Computed values

Within r2SCAN meta-GGA, CaSeO4 (I41/amd) is found to have a mean atomic volume of 13.7 Å³/atom. Within DFT (PBEsol), La2Ag2SiGa (P3m1, No. 156) is found to have a mean atomic volume of 23.2 Å³/atom. Within PET-MAD-S 1.6 (machine-learned potential), TiTaAgAl (Pmmm, No. 47) is found to have a mean atomic volume of 16.5 Å³/atom. TlInPBi (Cc, No. 9) was studied in HSE06 hybrid DFT, where its mean atomic volume equals 32.3 Å³/atom. Within HSE06 hybrid DFT, ordered KLu2Ta0.5Nb0.5O6 (Cm, No. 8) is found to have a mean atomic volume of 13.5 Å³/atom. Within DFT (PBEsol), Li2MgCdBiSb (Pmm2) is found to have a mean atomic volume of 25.0 Å³/atom. Hf3CO2 (Immm) was studied in HISS+SOC, where its mean atomic volume equals 12.0 Å³/atom. Within BEEF-vdW, ordered Cs0.5Rb1.5NiO2 (Amm2, No. 38) is found to have a mean atomic volume of 25.5 Å³/atom. CaIrAg (Imma, No. 74) was studied in DFT (PBEsol), where its mean atomic volume equals 18.9 Å³/atom. Within r2SCAN meta-GGA, AlYPd2 (P4/mmm, No. 123) is found to have a mean atomic volume of 17.5 Å³/atom. Within PET-OMat-S (machine-learned potential), ordered Ba0.5SrCa1.5SiCl2 (C2, No. 5) is found to have a mean atomic volume of 30.6 Å³/atom. In the lab, SiC (F-43m) shows a volume of 10.35 Å³/atom (diffraction). Within DFT (PBEsol), 3C-SiC (F-43m) is found to have a mean atomic volume of 10.4 Å³/atom. Within r2SCAN meta-GGA, Fe2NiZnN (P4/mmm, No. 123) is found to have a mean atomic volume of 10.8 Å³/atom. Ta4Nb3 (P6/mmm) (-3.6% biaxial strain in the (0001) plane) was studied in DFT (PBEsol), where its mean atomic volume equals 17.2 Å³/atom. Within r²SCAN+D3(BJ), Mo3S5Te (Cm, No. 8) is found to have a mean atomic volume of 19.2 Å³/atom. As measured, AgPS3 (C2/m) has a volume of 21.13 Å³/atom (diffraction). AgPS3 (Immm, No. 71) was studied in r2SCAN meta-GGA, where its mean atomic volume equals 24.6 Å³/atom. PtPdSi (P4/nmm, No. 129) was studied in r²SCAN-L, where its mean atomic volume equals 14.9 Å³/atom. CaZn2Si2 (P63/mmc) was studied in DFT-LDA, where its mean atomic volume equals 18.9 Å³/atom. TlInS (Cmcm) (-2.4% biaxial strain in the (001) plane) was studied in r2SCAN meta-GGA, where its mean atomic volume equals 27.2 Å³/atom. Within r2SCAN meta-GGA, ordered Si1.5Ge0.5C3 (Cm, No. 8) (+1.5% biaxial strain in the (100) plane) is found to have a mean atomic volume of 10.4 Å³/atom. Within DFT (PBEsol), ordered Ba0.5Sr0.5O2 (Cmmm, No. 65) (+1% biaxial strain in the (100) plane) is found to have a mean atomic volume of 15.2 Å³/atom. Within r²SCAN+SOC, Mg2PtPd (Cmmm) is found to have a mean atomic volume of 15.5 Å³/atom. PdPtNi2 (P4/mmm, No. 123) was studied in HSE06 hybrid DFT, where its mean atomic volume equals 13.6 Å³/atom. Within PET-OMat-S (machine-learned potential), ScZn3 (P6_3/mmc, No. 194) is found to have a mean atomic volume of 16.6 Å³/atom. ordered Sc0.5Al0.5N (P4/mmm, No. 123) (at 4.5 GPa) was studied in DFT-LDA, where its mean atomic volume equals 9.5 Å³/atom. Within r²SCAN+SOC, MoVB4 (P6/mmm, No. 191) is found to have a mean atomic volume of 8.2 Å³/atom. Within HSE06 hybrid DFT, Rh2CdAu3Zn6 (I4mm, No. 107) is found to have a mean atomic volume of 15.4 Å³/atom. Ba2SrTl3S3Cl3 (Cm, No. 8) was studied in DFT-LDA, where its mean atomic volume equals 30.1 Å³/atom. Within r2SCAN meta-GGA, BaSr2Ca3Mg6 (C2/m, No. 12) is found to have a mean atomic volume of 34.9 Å³/atom. Within r2SCAN meta-GGA, BaSb2B2O7 (R32, No. 155) is found to have a mean atomic volume of 13.8 Å³/atom. CrRh2 (P6_3/mmc, No. 194) (+1% biaxial strain in the (11-20) plane) was studied in DFT-LDA, where its mean atomic volume equals 12.7 Å³/atom. BaBi2O6 (P-31m) was studied in r2SCAN meta-GGA, where its mean atomic volume equals 17.5 Å³/atom.